DFT results

orthorhombic Cu2LiCsBr4 (No. 23), under uniaxial strain of +0.5% in the [100] direction / r²SCAN / maximum first-shell Li–neighbour separation r_max: 2.556 Å / average transverse strain: -0.182 %
monoclinic BiInS3 (No. 12) / PET-OMAD-S+D3(BJ) (machine-learned potential) / volume per atom: 23.2 Å^3/atom
pyrite-type NiS2 / r²SCAN / volume per atom: 14.6 Å^3/atom; vs measured: volume 15.32 Å³/atom (295 K, diffraction)
fluorite-type SrBr2 / PET-OMAD-S (machine-learned potential) / c44: 6.17 GPa / maximum zone-centre vibrational frequency of the computational cell: 132.9 cm^-1 / ν_VRH: 0.341 / polycrystalline longitudinal sound velocity: 3.257 km/s / aggregate shear-wave velocity VS: 1.602 km/s / Debye temperature from elastic wave velocities: 167.8 K
monoclinic Cd3PBrI2 (No. 6) / optB88-vdW / calculated min. direct gap: 1.114 eV
monoclinic ZnMg4SSeTe3 (No. 8) / HSE / calculated bandgap: 2.37 eV
cubic Sn3GaAu4Mg4 (No. 215) / rev-vdW-DF2 (remark: doubtful: it includes the strain energy of another functional's geometry) / heat of formation: -0.44 eV/atom
MoIr5Al4 (P4/mmm) / PET-OMAD-S (machine-learned potential) (remark: without LO-TO splitting) / highest-frequency Γ mode without LO–TO splitting: 420 cm^-1